Within r²SCAN+rVV10, LaRhIn2 (Cmcm) is found to have a magnetic moment of 0.00 μ_B/atom.
NaReF6 (P42/mcm) was studied in HSE, where its calculated E_g (direct) equals 1.93 eV.
LaSc2O4 (Cmcm) was studied in linear response in r²SCAN, where its EPC constant λ equals 0.34.
Within r²SCAN, the (211) surface plane of Heusler InAg2Pr is found to have a surface formation energy of 1.06 J/m².
Within Boltzmann equation in r²SCAN, with Se's mass set to 32.1, Zn3SeS2 (Cc, No. 9) (temperature: 300, mass of: Se, mass: 32.1) is found to have a four-phonon contribution to the total scattering rate of heat-carrying phonons at 300 K with one element's mass modified (BTE, r2SCAN) of 21.1 %, a mean free path Λ_50 at which the normalized cumulative κ_lat reaches 0.5 (r²SCAN BTE, one element's mass modified, T = 300 K) of 296.4 nm, a BTE-calculated LTC along the a axis at 300 K using r2SCAN with one element assigned a different mass of 29.82 W/(m·K), a r2SCAN lattice thermal conductivity κ_lat in the b direction at 300 K from the Boltzmann transport equation with one element's mass altered of 27.24 W/(m·K) and a κ_ph ∥ c (300 K, phonon BTE, DFT-r2SCAN, modified mass for one element) of 29.07 W/(m·K).
In the lab, ScSi2 (P6/mmm) shows a volume of 15.02 Å³/atom (diffraction). scandium disilicide (Cmcm, No. 63) was studied in r²SCAN, where its cell volume per atom equals 16.8 Å³/atom.
MgB2C2 (Pnnm, No. 58) was studied in Boltzmann equation in r²SCAN, where its coherence fraction κ_C/(κ_P + κ_C) at 300 K from r2SCAN BTE calculations equals 0.59 %, its lattice thermal conductivity anisotropy ratio κ_max/κ_min at 300 K (BTE, r2SCAN) equals 6.64, its lowest directional κ_L at 300 K (r2SCAN, phonon BTE) equals 12.38 W/(m·K), its mean ratio of phonon line width to phonon frequency at 300 K (DFT-BTE, r2SCAN) equals 0.85 %, its Tr(κ_L)/3 at 300 K from DFT (r2SCAN) and the Boltzmann transport equation equals 48.92 W/(m·K) and its direction-averaged κ_L (r2SCAN, 300 K, 20 nm grains) equals 19.87 W/(m·K).
Al2Mg2Se4S (P-3m1, No. 164) was studied in a model fitted to full electron-phonon transport (PBEsol, on bands fitted to HSE06's, with spin-orbit coupling), where its optimised power factor S²σ for hole doping (directional mean, model calibrated on full matrix elements) equals 2.2 μW/(cm K²).
Within r²SCAN, the Er-Ni-In compound Er2Ni2In (P4/mbm, No. 127) is found to have a v_F (rms) of 4.52 10⁵ m/s.
Ba9Ge4O (I4/m, No. 87) was studied in HSE, where its calculated E_g (direct) equals 0.57 eV.
barium zirconium telluride (BaZr4Te8) (P-3m1, No. 164) was studied in r²SCAN+rVV10, where its shear elastic modulus equals 17 GPa and its Young's modulus equals 42 GPa.
Within r²SCAN, the Hf-Mn compound HfMn (Fd-3m, No. 227) is found to have a shear elastic modulus of 75 GPa and a Young's modulus of 180 GPa.
bismuth tungsten oxide (Bi6WO12) (R-3, No. 148) was studied in r²SCAN+rVV10, where its highest AO figure of merit for longitudinal acoustic waves equals 63.35 10⁻¹⁵ s³/kg, its highest value of the Brillouin figure n⁷p²/(ρv) equals 1163.4 10⁻⁹ m² s/kg, its orientation-averaged dn/dp equals 16.70 10⁻³ per GPa and its maximum stress-optic coefficient equals 42.9 per TPa.
Within an optimally tuned hybrid (PBE-based), calcium hafnium sulfide (Ca6HfS8) (Fm-3m, No. 225) is found to have a tuned SR EXX fraction of 34.8 % and a Wannier function spread (tuning orbital) of 2.13 Å².
Within r²SCAN, the (001) surface plane of SnCdGeAsP (P1, No. 1) (alternative termination) is found to have a surface formation energy of 0.83 J/m².
The (101) surface plane of magnesium titanium nitride (Mg4TiN4) (Cmcm, No. 63) was studied in r²SCAN, where its surface formation energy equals 1.68 J/m².
Within HSE06+D3, lead metastannate (R-3, No. 148) (remark: with spin-orbit coupling) is found to have an E_hull (compound itself excluded from the hull) of 32 meV/atom.
the Fe-Ga-Al compound FeGaAl (Pmmm, No. 47) was studied in r²SCAN, where its enthalpy of formation equals -0.17 eV atom⁻¹.
Within r²SCAN+rVV10, tantalum cobalt arsenide (Ta4CoAs) (P4/mcc, No. 124) is found to have a magnetic moment of 0.00 μ_B/atom.
SnSiTe3 (C2/m) was studied in HSE, where its calculated E_g (direct) equals 0.59 eV.
In experiments on Gd2SnSe5 (phase not stated), the optical gap is 1.7 eV. Gd2SnSe5 (Pbam) was studied in HSE, where its calculated energy band gap equals 0.08 eV.
Within r²SCAN+U, NiRbAsO4 (R-3, No. 148) is found to have an enthalpy of formation of -1.67 eV atom⁻¹.
strontium magnesium germanide (SrMgGe) (Pnma, No. 62) was studied in r²SCAN, where its calculated E_g (direct) equals 0.32 eV.
cesium dysprosium cadmium telluride (CsDyCdTe3) (Cmcm, No. 63) was studied in Meep, on r²SCAN+rVV10 with the gap of HSE06, where its wire grid polarizer contrast ratio at 193 nm equals 23.0 dB and its TM transmittance of the wire-grid polarizer at 193 nm equals 29 %.
Within r²SCAN+rVV10, barium zinc oxide (Ba3ZnO4) (R-3c, No. 167) is found to have a lattice thermal conductivity along the a axis at 300 K from the Boltzmann transport equation with r2SCAN of 2.25 W/(m·K), a lattice thermal conductivity along the b axis at 300 K (BTE, r2SCAN) of 2.25 W/(m·K), a c-axis lattice thermal conductivity at 300 K from the Boltzmann transport equation with r2SCAN of 2.21 W/(m·K), a Λ_50 at 300 K (phonon BTE, r2SCAN) of 15.8 nm, an average lattice thermal conductivity κ_L at 300 K without isotope scattering (Boltzmann transport equation, r2SCAN) of 2.24 W/(m·K) and a relative weight of four-phonon processes in the scattering of heat-conducting phonons at 300 K (r2SCAN Boltzmann transport) of 8.0 %.
Within Boltzmann equation in r²SCAN, scandium aluminum oxide (Sc3AlO6) (R-3, No. 148) is found to have a lattice thermal conductivity anisotropy ratio κ_max/κ_min at 300 K (BTE, r2SCAN) of 1.13, a lowest directional κ_L at 300 K (r2SCAN, phonon BTE) of 16.11 W/(m·K), a r2SCAN average phonon linewidth-to-frequency ratio at 300 K of 1.1 % and a Tr(κ_L)/3 at 300 K from DFT (r2SCAN) and the Boltzmann transport equation of 17.51 W/(m·K).
AgSrSF (P4/nmm, No. 129) was studied in HSE, where its calculated E_g (direct) equals 2.28 eV, its density ρ equals 5.39 g/cc and its E_hull (compound itself excluded from the hull) equals 5 meV/atom.
Within DD-r²SCANH with spin-orbit coupling, ScLiSeS (R3m, No. 160) is found to have a DD-r²SCANH direct–fundamental gap difference E_g,dir − E_g of 0.97 eV.
molybdenum boride (Mo3B2) (P4/mbm, No. 127) was studied in r²SCAN, where its cell volume per atom equals 11.4 Å³/atom.
Within GGA-PBEsol, dicobalt germanide (Pnma, No. 62) is found to have a largest site-resolved magnetic moment of 0.51 μ_B, a magnetization of 0.27 T, a spin polarization ratio at the Fermi energy (absolute value) of 21 % and a min(E_non-FM) − E_FM of 5 meV per magnetic atom.
Within r²SCANh, Ca2Ge7O16 (P-4b2, No. 117) is found to have an optical dielectric constant of 3.17, a frequency of the softest optical mode at the Brillouin-zone center of 44 cm^-1 and a top of the phonon spectrum at Γ with the LO–TO correction applied of 904 cm^-1.
monoclinic wolframite scandium niobate (gap: G0W0, wavelength: 193, period: 100, width: 30, height: 150) was studied in Meep, on r²SCAN with the gap of G0W0@r²SCAN, where its wire grid polarizer contrast ratio at 193 nm equals 34.6 dB and its TM transmittance of the wire-grid polarizer at 193 nm equals 12 %.